Computed values

trigonal ordered Zn0.5Cd0.5Se (No. 156), 1/1 SL by DD-RSH-CAM -> computed band gap 2.23 eV [measured: Zn0.5Cd0.5Se (alloy, F-43m): band gap 2.1 eV (experimental value quoted from Adachi's 2009 compilation)]
monoclinic bromine (Br) (No. 14) by HSE06+D3(BJ) -> volume 32.1 Å³ per atom [measured: Br (Cmce): volume 31.89 Å³/atom (5 K, diffraction)]
wurtzite silicon carbide, +2.4% [11-20]/[1-100] shear strain by DSH -> computed smallest direct gap 5.203 eV [measured: unstrained SiC (cubic, F-43m): smallest direct gap 6.0 eV (300 K)]
HfGe2SiO8 (I-4m2) by PET-OMat-S (machine-learned potential) -> shear modulus (Hill average) 55.59 GPa, Young's modulus (Hill average) 150.9 GPa, elastic constant C11 296.2 GPa, elastic constant C12 53.64 GPa, elastic constant C13 133.5 GPa, elastic constant C33 409.2 GPa
tetragonal ordered NbSi0.75Ge0.25Te (No. 121) by rVV10 -> energy of formation -0.36 eV per atom
tetragonal ordered Hf1.5Zr0.5Sn (No. 115), (001) biaxial strain, ε = -1.5% by PBEsol (remark: without LO-TO splitting) -> top optical phonon 237 cm⁻¹
SrNiSn2Si (I4mm) by PBEsol -> bulk modulus 75 GPa
monoclinic YInSe3 (No. 11) by r2SCAN -> transverse speed of sound in a polycrystal 1.516 km/s, elastic Debye temperature 160.7 K